Simulation summary

Within vdW-DF-C09, Ti₄W₂NbMoSi₈ in Amm2, orthorhombic is found to have a formation energy from the elements of -0.4 eV atom⁻¹. Within r2SCAN+D4, the Ga₃AsSb₂ (112̄0) surface in P3m1, trigonal (4.3 Å thick film) is found to have a calculated E_g of 1.3 eV. Within GGA-PBEsol, rubidium hexafluoronickelate(IV) in Fm3̄m, cubic is found to have an average high-frequency dielectric constant of 2.357. Within GGA-PBEsol, a (11-20) film of Cd2PCl (about 9 Å thick (on the ordered crystal's own axes), with Bi for the outermost P) is found to have an electron affinity (EA) of 4.1 eV. Within MEAM (force field), the L11 CoPt (112̄0) surface (6.8 Å thick film) is found to have a γ_surf of 2.3 J/m². The (001) surface of rutile TiO2 in P42/mnm (4.4 Å film) was studied in LDA, where its VBM depth below vacuum equals 5.6 eV. In the lab, it shows an ionisation energy of 7.57 eV (single crystal, (001) face, UPS work function plus XPS valence-band edge). Within r2SCAN+rVV10, the Pb₃Si₅ (112̄0) surface in R3m, rhombohedral (10.7 Å thick film) is found to have a workfunction of 4.6 eV. the In₂GaAs₂Sb (112̄0) surface in P3m1, trigonal (8.6 Å thick film) was studied in GGA-PBEsol, where its γ_surf equals 0.4 J/m². Within PBE+D3(BJ), ZnCl2 in P42/nmc is found to have an a-axis length of 3.676 Å and a unit-cell parameter c of 10.67 Å. When ZnCl2 (P42/nmc) is measured, a = 3.7, c = 10.67 Å (X-ray diffraction). Within r²SCAN, nitrogen at the carbon position in niobium subcarbide in Pnma, orthorhombic (site fraction 1/8) is found to have a density of states within about 0.4 eV of the Fermi energy of 0.337 states/eV per atom. Ga₄Al₄N₂As₅P in Cm, monoclinic was studied in MACE-MPA-0 (machine-learned potential), where its formation energy from the elements equals -0.4 eV atom⁻¹. Within LDA, Bi₂SeSI₂ in Pmc2₁, orthorhombic (remark: doubtful: the cell and its end members may not have kept one structure) is found to have a mixing enthalpy with respect to Pnma BiSI and Pnma BiSeI of 3.560 meV per atom.